PET-OMAD-S (machine-learned potential) predicts that In3GaNAs3 (Pmm2, no. 25) has a volume of 23 Å³/atom.
GGA-PBE predicts that HfSn3Te8 (R-3m, no. 166) has a volume of 34 Å³/atom.
GFN1-xTB (tight binding) predicts that Ga2AlP3 (P3m1) (-0.5% biaxial strain in the (11-20) plane) has a volume of 22 Å³/atom.
r²SCAN predicts that Hf3TaTi2N6 (C2/m, no. 12) ((001)-plane biaxial strain: -1.5%) has a volume of 11 Å³/atom.
PET-OMat-S (machine-learned potential) predicts that Fe4Pd (I4/mmm, no. 139) has a volume of 13 Å³/atom.
PBE+U gives Sr3MgCrO6 (C2/c, no. 15) a volume of 14 Å³/atom.
r²SCAN predicts that face-centered cubic Li has a volume of 21 Å³/atom. As measured, it has a volume of 21.35 Å³/atom (diffraction).
GGA-PBEsol predicts that ordered Ge0.5Si0.5O2 (C222_1, no. 20) ((001)-plane biaxial strain: +1%) has a volume of 15 Å³/atom.